r2SCAN run on trigonal Ga₃NPSb (P3m1) finished: volume per atom = 20 Å3/atom
LDA run on orthorhombic MgHg₂S₃ (magnesium mercury sulfide) (Imm2) finished: volume per atom = 24 Å3/atom
B3PW91 run on cubic rubidium hexafluorotantalate (Fm-3m) finished: volume per atom = 27 Å3/atom
HSE06 run on rhombohedral Ga₄InP₂Sb₃ (R3m), at a pressure of 4 GPa finished: volume per atom = 25 Å3/atom
MACE-MPA-0 (machine-learned potential) run on rhombohedral Zr₂InN (zirconium indium nitride) (R3m) finished: volume per atom = 18 Å3/atom
PBEsol run on monoclinic intermetallic CaY₃Pt₄Zn₂ (C2) finished: volume per atom = 20 Å3/atom
LDA run on HfS2 (R-3m), +1% uniaxial strain along [0001] finished: volume per atom = 22 Å3/atom
r2SCAN run on monoclinic Cd₂PbSeTe₂ (Cm) finished: volume per atom = 36 Å3/atom
HSEsol run on rhombohedral Cd₃Ba₃SbAs₂H₃ (R3) finished: volume per atom = 23 Å3/atom
r2SCAN run on Fe2SnGe (P4/mmm) finished: volume per atom = 13 Å3/atom
rVV10 run on trigonal HgB₂C₈N₈ (P-3m1) finished: volume per atom = 17 Å3/atom
PBEsol run on trigonal Si₃C (P3m1) finished: volume per atom = 15 Å3/atom
PBEsol run on tetragonal Zr₂InAlC (zirconium indium aluminum carbide) (P4/mmm) finished: volume per atom = 17 Å3/atom
SG4 run on cubic Sr₃CaO₄ (strontium calcium oxide) (Pm-3m) finished: volume per atom = 16 Å3/atom
r2SCAN run on Au2Ag8InSb (C2/m) finished: volume per atom = 18 Å3/atom
MS2 run on cubic intermetallic NiIn₂ (Fm-3m) finished: volume per atom = 19 Å3/atom
r2SCAN+D3(BJ) run on I8BrCl3 (P1), -2.25% biaxial strain in the (100) plane finished: volume per atom = 39 Å3/atom
Stillinger-Weber (force field) run on CdZn5STe3Se2 (Cm) finished: volume per atom = 26 Å3/atom
optPBE-vdW run on orthorhombic InCuSTe (I2₁2₁2₁) finished: volume per atom = 27 Å3/atom
r2SCAN run on tetragonal PbMg₂SiAs₄ (I-4) finished: volume per atom = 26 Å3/atom
LDA run on monoclinic SnGe₃C₂ (Cm), at a pressure of 8 GPa finished: volume per atom = 15 Å3/atom
PET-MAD-S 1.6 (machine-learned potential) run on rhombohedral Cd₄SSeTe₂ (R3m), (0001) plane strained biaxially by -1% finished: volume per atom = 31 Å3/atom
PET-OMAD-S (machine-learned potential) run on tetragonal ScGa₆AlN₈ (scandium gallium aluminum nitride) (P-42m) finished: volume per atom = 12 Å3/atom
SOGGA11 run on tetragonal intermetallic Ni₅PdSn₂ (I4/mmm) finished: volume per atom = 14 Å3/atom
PBEsol run on Sr3Bi2 (P-3m1) finished: volume per atom = 39 Å3/atom
SevenNet-l3i5 (machine-learned potential) run on cubic intermetallic HfAuLi₂ (F-43m) finished: volume per atom = 17 Å3/atom
r2SCAN+D4 run on cubic K₃SeO₄H (P-43m) finished: volume per atom = 19 Å3/atom
HSE06 run on Mn2As (P4/nmm) finished: volume per atom = 18 Å3/atom [experiment: volume 14.86 Å³/atom (diffraction)]
PBEsol run on tetragonal Si₄C₃Ge (I-42m) finished: volume per atom = 12 Å3/atom
r2SCAN run on tetragonal intermetallic VPd₂Au (P4/mmm), under uniaxial strain of +1.5% in the [100] direction finished: volume per atom = 15 Å3/atom
HSE06 run on La4Mg3Ga (R-3m), at 2 GPa finished: volume per atom = 29 Å3/atom
r2SCAN run on In2Al3P4As (R3m) finished: volume per atom = 23 Å3/atom